When Co10Ge3O16 [R-3m] is calculated with r²SCAN+U, the bulk modulus is 182 GPa.
When NiGeB2O6 [R-3] is calculated with r²SCAN+U, the theoretical least direct gap is 4.62 eV.
When V3Se4 [C2/m] is calculated with DFT (r2SCAN), the density is 5.73 g/cm³, the energy above competing phases is -31 meV/atom, the cohesive energy is 4.49 eV/atom and the states at Fermi level is 0.10 per eV per atom.
When FeMn2SbO6 [Pc] is calculated with hybrid DFT (HSE06), the theoretical band gap is 2.60 eV.
When the (001) face of CoHf5 [Cmcm] (spin polarisation off) is calculated with DFT (r2SCAN), the surface energy is 1.99 J/m2.
When Pt5Mn3 [Cmmm] is calculated with DFT (r2SCAN), the net magnetic moment is 0.54 μB/atom.
When bunsenite (nickel(II) oxide) is calculated with r²SCAN+U+rVV10, the volume is 9.1 Å³/atom. Experiment gives it a volume of 9.08 Å³/atom (diffraction).
When AlTi4C3 [P6_3/mmc] is calculated with the RPA on the bulk modulus (on r²SCAN's orbitals), the bulk modulus by the RPA is 176 GPa.
We ran DFT (r2SCAN) on GaHg2CuS4 [I-4] and found that its formation energy is -0.46 eV/atom.
When the (10-1) face of CrZnF5 [C2/c] is calculated with r²SCAN+U, the surface energy is 0.64 J/m2.
We ran DFT (r2SCAN) on GaNb3C2 [P6_3/mmc] and found that its volume is 13.3 Å³/atom.
When ordered CaZr0.5Ti0.5GeO5 [P-1] is calculated with DFT (r2SCAN), the volume is 12.6 Å³/atom.